Computed values

V2MoO8 (Cmm2) by r2SCAN+rVV10 => volume 12.9 Å³ per atom [lab value: volume 13.18 Å³/atom (diffraction)]
GdV0.625Ga0.375O3 (Pnma), random alloy by r2SCAN+U => volume 11.4 Å³ per atom
Zn2TeSe (Cm) by r2SCAN+rVV10 => volume 25.2 Å³ per atom
β-tin selenide by r2SCAN+rVV10 => volume 26.4 Å³ per atom [lab value: SnSe (Fm-3m): volume 27.27 Å³/atom (diffraction)]
Ba0.5Sr1.5ZnWO6 (Fm-3m), random alloy by DFT (r2SCAN) (remark: The cell didn't keep the structure that is given, since the atoms of one kind of site moved 0.25 Å together, so its values are those of a distorted form) => volume 12.7 Å³ per atom
In0.622Ga0.378As (F-43m), disordered solid solution by r2SCAN+rVV10 => volume 25.9 Å³ per atom
1T-vanadium diselenide by r2SCAN+rVV10 => volume 20.5 Å³ per atom
CrAsTe4 (P2/m) by r2SCAN+rVV10 => volume 26.9 Å³ per atom
BaPtCl5 (C2/c) by r2SCAN+rVV10 => volume 24.6 Å³ per atom
LaAsS (Pnma) by DFT (r2SCAN) => volume 24.1 Å³ per atom
Bi5Fe2O12 (C2/m) by DFT (r2SCAN) => volume 13.7 Å³ per atom
3R-MoS2 (R3m) by r2SCAN+rVV10 => volume 18.0 Å³ per atom [lab value: volume 17.73 Å³/atom (diffraction)]
Ag2Zn0.5Fe0.5SiS4 (Pc), random alloy by DFT (r2SCAN) => volume 20.8 Å³ per atom
V2P5O16 (P2/c) by DFT (r2SCAN) => volume 13.8 Å³ per atom
Mn2TiO6 (C2/m) by r2SCAN+U+rVV10 => volume 10.7 Å³ per atom
Ir0.254Ag0.746 (Fm-3m), random alloy by DFT (r2SCAN) => volume 16.4 Å³ per atom
Lu0.75Gd1.25O3 (Ia-3), disordered solid solution by DFT (r2SCAN) => volume 15.0 Å³ per atom
C10H8MnN6O4S2 (P-1) by r2SCAN+rVV10 => volume 11.2 Å³ per atom [lab value: volume 11.80 Å³/atom (293 K, diffraction)]
Pt3In0.5Mn0.5 (Pm-3m), random alloy by DFT (r2SCAN) => volume 15.6 Å³ per atom
AgVOF4 (P2_1/c) by DFT (r2SCAN) => volume 13.0 Å³ per atom
Heusler Pd2MnSn by DFT (r2SCAN) => volume 16.3 Å³ per atom [lab value: volume 16.25 Å³/atom (diffraction)]
Ta2O4.833Se0.167 (C2/c), random alloy by DFT (r2SCAN) => volume 12.4 Å³ per atom
Ni3Ge0.25Fe0.75 (Pm-3m), disordered solid solution by DFT (r2SCAN) => volume 10.9 Å³ per atom
mercury(II) iodide nitrate (Pnma) by r2SCAN+rVV10 => volume 19.9 Å³ per atom
Sr0.905Ba0.095TiO3 (Pm-3m), disordered solid solution by DFT (r2SCAN) => volume 12.1 Å³ per atom
Bi12Ti0.333Sn0.667O20 (I23), disordered solid solution by DFT (r2SCAN) => volume 16.3 Å³ per atom
AgIn0.625Ga0.375Se2 (I-42d), random alloy by r2SCAN+rVV10 => volume 26.4 Å³ per atom
Gd2TiO5 (Pnma) by DFT (r2SCAN) => volume 13.9 Å³ per atom
NiRhGe (Pnma), random alloy by DFT (r2SCAN) => volume 12.9 Å³ per atom
Li2TaNbO6 (R3) by DFT (r2SCAN) => volume 10.5 Å³ per atom
Nb3Te0.75Sn0.25 (Pm-3n), disordered solid solution by DFT (r2SCAN) => volume 18.3 Å³ per atom
Ta0.25Nb0.75 (Im-3m), disordered solid solution by DFT (r2SCAN) => volume 18.0 Å³ per atom